First-principles data

Compound & Symmetry & System & Theory & Remark & Result & expt. \\
\hline
CsAsSTe & R3m & - & DFT (r2SCAN) & - & formation energy -0.5 eV/atom & - \\
In6P3SbAs2 & Cm & - & MACE-MPA-0 (machine-learned potential) & - & θD from the mean sound velocity 231.6 K & - \\
MoNAs & C2/m & - & DFT (PBEsol) & - & lowest zone-centre optic mode frequency (negative when imaginary) 108.6 cm-1 & - \\
PtO2 & R-3m & - & rVV10 & - & calculated minimum direct band gap 1.776 eV & - \\
Nb4Pt & Fmmm & - & hybrid DFT (HSE06) & - & DOS near EF (about ±0.4 eV) 0.843 states/eV per atom & - \\
Cd3Hg3Se2Te4 & C222 & - & DFT (PBEsol) & - & mean atomic volume 32 Å3/atom & - \\
Rb3YCl6 & R-3 & - & DFT (PBEsol) & - & mean atomic volume 35 Å3/atom & - \\
Cd2Be4S3Se3 & P3m1 & - & PET-MAD-S 1.6 (machine-learned potential) & - & bulk modulus K 70 GPa & - \\
La2W4SiGe3C2 & I4mm & +1.6% uniaxial strain along [110] & rMS-RPBEl & - & calculated energy gap 0.0 eV & - \\
LiRh2NiC & P4/mmm & - & rev-vdW-DF2 & - & formation energy -0.1 eV/atom & - \\
BaPdTe & I41md & - & DFT (PBEsol) & - & formation energy -1.2 eV/atom & - \\
COS & R3m & at 3 GPa & rVV10 & - & lowest zone-centre optic mode frequency (negative when imaginary) 153.7 cm-1 & - \\
NbZrSnSe6 & R3 & - & rVV10 & - & C33 37.15 GPa; C44 10.25 GPa; ν (Hill average) 0.268 & - \\
Ti2Mo & I4/mmm & - & hybrid DFT (HSE06) & - & lowest zone-centre optic mode frequency (negative when imaginary) 131.6 cm-1 & - \\
ScRhNiZn & F-43m & - & HSEsol & without LO-TO splitting & highest phonon wavenumber at q = 0 (without LO–TO splitting) 263 cm-1 & - \\
MgZn5Te6 & P3m1 & -0.8% biaxial strain in the (10-10) plane & DFT (PBEsol) & - & strain energy Es 0.995 meV per atom; avg. in-plane stress (+ = tension) -0.699 GPa & - \\
TiSnS4 & I-4 & - & TASK & - & hole effective mass (harmonic mean over directions) 1.054 m_e & - \\
Mg6ZnAl & Pm-3 & - & r2SCAN+D3(BJ) & doubtful & DOS near EF (about ±0.2 eV) 0.298 states/eV per atom & - \\
ZrRu3B & Pm-3m & - & DFT (PBEsol) & - & lowest zone-centre optic mode frequency (negative when imaginary) 148.3 cm-1; electron-phonon coupling parameter 0.229; electronic mean free path ℓ at 300 K 13.55 nm & - \\
CaBi2HfO6 & R3 & at 6 GPa & DFT (PBEsol) & without LO-TO splitting & highest phonon wavenumber at q = 0 (without LO–TO splitting) 671 cm-1 & - \\
ScInS2 & P63/mmc & -3% biaxial strain in the (0001) plane & DFT (r2SCAN) & - & mean atomic volume 21 Å3/atom & - \\
CdHgZn3Te5 & R3m & - & DFT (PBEsol) & - & θD from the mean sound velocity 184.7 K & - \\
MgScAu2 & P4/mmm & - & DFT (PBEsol) & - & mean atomic volume 18 Å3/atom & - \\
Zr2Fe2Al & Immm & -1.5% uniaxial strain along [100] & hybrid DFT (HSE06) & - & lowest zone-centre optic mode frequency (negative when imaginary) 131.8 cm-1 & - \\
CuSiO3 & Pmma & -1.5% uniaxial strain along [010] & PET-OMat-S+D3(BJ) (machine-learned potential) & not the ground state & lowest zone-centre optic mode frequency (negative when imaginary) 73.16 cm-1 & - \\
trigonal BaSi2 & P-3m1 & +1.5% biaxial strain in the (10-10) plane & r2SCAN+rVV10+SOC & - & mean atomic volume 26 Å3/atom & unstrained BaSi2 (P-3m1): volume = 25.20 Å³/atom (diffraction) \\
LiCuHgSnS4 & I-4 & - & PBE0 & - & mean atomic volume 22 Å3/atom & - \\
Sc8Si5C & I-4 & - & hybrid DFT (HSE06) & - & mean atomic volume 19 Å3/atom & - \\
CdIn4P4S & R3m & - & PET-OMAD-S (machine-learned potential) & - & lowest zone-centre optic mode frequency (negative when imaginary) 35.68 cm-1; κl,avg (300 K) 21.98 W/m·K; lattice thermal conductivity perpendicular to the c axis at 300 K 24.23 W/m·K; orientation-averaged phonon thermal conductivity at 300 K for isotopically pure material 22.47 W/m·K & - \\
Lu2BiSbO6 & R3 & - & DFT (r2SCAN) & - & cell parameter a 6.096 Å; unit-cell parameter c 15.58 Å; density 7.718 g/cc; average distance from each atom to its closest neighbor 2.074 Å & - \\
InAl3P2Sb2 & Cm & - & DFT (r2SCAN) & - & hole effective mass (harmonic mean over directions) 0.227 m_e & - \\
L10 VIr & P4/mmm & - & DFT (PBEsol) & - & formation energy -0.5 eV/atom & - \\